In4TeSeS2 (P3m1) by r²SCAN+D4 -> atomic volume 30 A^3/atom
Au2SiP2 (#63) by DFT (r2SCAN) -> atomic volume 20 A^3/atom
tetrataenite (FeNi) by DFT (PBE) -> atomic volume 11 A^3/atom [observed: volume = 11.49 Å³/atom (diffraction)]
NbMo (#221) by DFT (PBE) -> atomic volume 17 A^3/atom
face-centered cubic Au by DFT (PBE) -> atomic volume 18 A^3/atom [observed: volume = 16.88 Å³/atom (293 K, diffraction)]
SeICl (R-3) by PET-MAD-S 1.6 (machine-learned potential) -> atomic volume 42 A^3/atom
Ca2AgSn (Amm2), -2.4% uniaxial strain along [001] by DFT (PBEsol) -> atomic volume 27 A^3/atom
Zn4TeSSe2 (#6) by DFT (PBEsol) -> atomic volume 23 A^3/atom
Pb2FeTaO6 (#123) by DFT (PBEsol) (remark: not the ground state) -> atomic volume 12 A^3/atom
CrMoO6 (P4/mmm), at 7.5 GPa by DFT (PBE) -> atomic volume 13 A^3/atom
CaAl2HfO6 (#155) by DFT (PBE) -> atomic volume 10 A^3/atom
diamond-cubic Ge by GFN1-xTB (tight binding) -> atomic volume 24 A^3/atom [observed: volume = 22.64 Å³/atom (298 K, diffraction)]
Tl5AuBi6 (#139) by DFT (PBEsol) -> atomic volume 29 A^3/atom
anti-Ruddlesden-Popper Ba4Sb2O by PBE+D3(BJ) -> atomic volume 35 A^3/atom [observed: volume = 33.55 Å³/atom (diffraction)]
Al2Ga2SbAs3 (#6) by DFT (PBEsol) -> atomic volume 24 A^3/atom
Pb2ZrTiO6 (#99) by SevenNet-0 (machine-learned potential) -> atomic volume 14 A^3/atom
Na2ZnGeO4 (#164) by PET-OMat-S (machine-learned potential) -> atomic volume 14 A^3/atom [observed: Na2ZnGeO4 (Pc): volume = 13.26 Å³/atom (diffraction)]
W2Mo2SSe7 (P3m1), -2.4% biaxial strain in the (0001) plane by PBE+D3(BJ) -> atomic volume 19 A^3/atom
InAl4P2As3 (R3m), -1% uniaxial strain along [0001] by PET-OMAD-S (machine-learned potential) -> atomic volume 23 A^3/atom
In2AsSb (#115) by DFT (PBE) -> atomic volume 33 A^3/atom
Sn4GeSi3 (#6), -1% uniaxial strain along [010] by DFT (PBE) -> atomic volume 28 A^3/atom
zinc-blende FeN (F-43m), at 3 GPa by DFT (r2SCAN) (remark: doubtful) -> atomic volume 9 A^3/atom [observed: FeN (F-43m) at ambient pressure: volume = 9.99 Å³/atom (diffraction)]
Hf3Ge3N8 (#146) by PET-OMat-S (machine-learned potential) -> atomic volume 13 A^3/atom
hexagonal FeSe by DFT (PBE) -> atomic volume 16 A^3/atom [observed: volume = 17.02 Å³/atom (diffraction)]
fluorite-type SrF2 by PBE+D3 -> atomic volume 17 A^3/atom [observed: volume = 16.26 Å³/atom (diffraction)]
GeSi8C3 (#8), +1% uniaxial strain along [001] by rev-vdW-DF2 -> atomic volume 16 A^3/atom
BaPbHf2O6 (P4/mmm), at 5 GPa by DFT (PBE) -> atomic volume 14 A^3/atom
CaZrPd4P4 (#12), +1% biaxial strain in the (100) plane by DFT (r2SCAN) -> atomic volume 16 A^3/atom
Cd2Zn3S5 (#160), -3% biaxial strain in the (11-20) plane by Stillinger-Weber (force field) -> atomic volume 21 A^3/atom
TaWMo2P4 (#187) by DFT (PBE) -> atomic volume 18 A^3/atom
Pd2GeSi (#31), -0.75% uniaxial strain along [001] by DFT (PBE) -> atomic volume 16 A^3/atom
Y3Si2Br (#164) by DFT (PBEsol) -> atomic volume 25 A^3/atom